Simulation summary

According to DFT (r2SCAN), MgGa6 (P4/mmm) has a heat of formation of 0.04 eV per atom.

Measurements on NiB (Cmcm) find a formation enthalpy of -46 kJ/mol (quoted from thermochemical reference data). According to DFT (r2SCAN), the nickel boride NiB (P2_12_12_1) has a heat of formation of -0.14 eV per atom.

According to r2SCAN+U, CrPaO4 (Pbcn) has a heat of formation of -3.30 eV per atom.

At the r2SCAN+U+rVV10 level, KZnCrCl6 (P-31c) shows a heat of formation of -1.58 eV per atom.